First-principles data

Crystal, Symmetry, Case, Functional, Remark, Result, measured
VPO5, C2/m, -, PET-OMAD-S (machine-learned potential), -, atomic volume 12.0 Å³ per atom, VPO5 (Pnma): volume 11.87 Å³/atom (diffraction)
O4ScTa, "P21/c, no. 14", biaxially strained by -2.4% in the (001) plane, optB88-vdW, doubtful, hole effective mass (harmonic mean over directions) 2.708 m0, -
2H-WSe2, P63/mmc, +2.4% biaxial strain in the (0001) plane, LDA, -, calculated minimum direct energy gap 1.320 eV, "unstrained WSe2 (2H, P63/mmc): smallest direct gap 1.73 eV"
AlInP2, "P-4m2, no. 115", +0.5% uniaxial strain parallel to [001], GW (G0W0 from PBE), -, calculated band gap 2.23 eV, "Al0.5In0.5P (alloy, F-43m): smallest direct gap 2.69 eV (film, 5 K)"
Br4HgZn, -, "2D slab, biaxial in-plane strain ε = +1.2%", GGA-PBE, without LO-TO splitting, highest-frequency Γ mode without LO–TO splitting 145 cm⁻¹, -
CaO6SrZr2, "I-42m, no. 121", +2% axial strain along [001] at fixed cross-section, HSE06@PBE, -, calculated band gap 5.65 eV, -
Ni2GeSi, Pmn21, +2% uniaxial strain along [100], PET-OMAD-S (machine-learned potential), -, ΔE vs. the undeformed cell 0.831 meV/atom; axial stress under uniaxial loading (tensile positive) 1.124 GPa, -
MoReS2Se2, "P-6m2, no. 187", -, GGA-PBE, doubtful: it includes the strain energy of another functional's geometry, E_f -0.47 eV/atom, -
Ti7C3N4, I4mm, +1% biaxial strain in the (001) plane, GGA-PBEsol, -, strain perpendicular to the (001) plane -0.426 %, -
CdP2Ti2, "P4mm, no. 99", under 10 GPa pressure, r²SCAN, -, electronic density of states near the Fermi level (within about 0.2 eV) 0.777 states/eV per atom, -
ClMn2P, "Cm, no. 8", biaxially strained by +2.4% in the (001) plane, HSE, -, highest spin moment of any atom 3.870 μB, -
MoS2Te2W, "Cm, no. 8", biaxially strained by +1.5% in the (100) plane, HSE06@PBE, -, calculated minimum direct energy gap 1.372 eV, -
GeSi2N4, I-42d, -, GGA-PBEsol, doubtful: it includes the strain energy of another functional's geometry, E_f -0.76 eV/atom, -
CrFeNiPt, "Pmm2, no. 25", -, rSCAN, -, E_f -0.16 eV/atom, -
Ge2PbC3, P3m1, -, r²SCAN, -, cell length a 3.395 Å; c-axis length 8.669 Å; ρ_calc 7.455 g/cm3; mean nearest-neighbour distance 1.907 Å; shortest Ge nearest-neighbour distance 2.056 Å; longest center-to-vertex distance in the Ge coordination polyhedron 2.085 Å, -
MnSe, "F-43m, no. 216", magnetic moments reversed on every other (001) plane, r²SCAN, -, atomic volume 24.9 Å³ per atom, MnSe (F-43m): volume 24.64 Å³/atom (diffraction)
3R-MoSSe, R3m, -3% biaxial strain in the (0001) plane, PBE+D3(BJ), -, softest optical mode frequency at q = 0 (negative if unstable) 208.7 cm⁻¹, -
C5GeSi4, "I-4, no. 82", -3% uniaxial strain parallel to [110], GFN1-xTB (tight binding), -, atomic volume 11.3 Å³ per atom, -
MoNa2O6Ti, "R3, no. 146", biaxially strained by -1.5% in the (0001) plane, LDA, -, atomic volume 10.6 Å³ per atom, -
rutile O2Sn, "P42/mnm, no. 136", -, LDA, -, K_0 192 GPa, bulk modulus 203 GPa (rutile)
AlO3Sc, "Imma, no. 74", -, LAK, doubtful: it includes the strain energy of another functional's geometry, E_f -3.51 eV/atom, -
In3GaTe2Se2, F222, -, PET-OMat-S (machine-learned potential), -, E_f -0.33 eV/atom, -
GaGeS4Sb, "I-4m2, no. 119", -, RPBE, -, atomic volume 23.1 Å³ per atom, -
ClMnO3Sr2, "P4/nmm, no. 129", magnetic moments reversed on every other (100) plane, LDA, -, atomic volume 14.7 Å³ per atom, ClMnO3Sr2 (P4/nmm): volume 15.54 Å³/atom (diffraction)
CaVAsO6, Cm, -, r²SCAN, doubtful, effective mass of electrons 4.61 m0, -
NiRu5Ta2Ti2, "P4mm, no. 99", -3.6% uniaxial strain parallel to [100], LDA, -, electronic density of states near the Fermi level (within about 0.2 eV) 0.780 states/eV per atom, -
AuSbTe2, "P3m1, no. 156", -, GGA-PBEsol, -, ρ_calc 6.890 g/cm3; mean nearest-neighbour distance 2.770 Å; cell length a 4.556 Å; Sb-site bond length averaged over the 4 nearest neighbours 3.006 Å, -
Br6GeZn, -, 2D slab, PW91, -, calculated band gap 1.44 eV, -
In2N7Sc5, "R-3m, no. 166", -, GGA-PBE, -, hole effective mass (harmonic mean over directions) 0.407 m0, -
AlGa4In3Sb8, "Pm, no. 6", -, GGA-PBE, -, E_f -0.14 eV/atom, -
RbH2PO4, P21/m, -, GGA-PBE, -, structural energy difference relative to the P21/c form 6.89 meV/atom, -
MgO4Zn3, "R3m, no. 160", +2% uniaxial strain parallel to [1-100], PBE+D4, -, calculated band gap 1.03 eV, "Mg0.25Zn0.75O (alloy, wurtzite, P63mc): band gap 3.8 eV (film, 300 K, optical absorption)"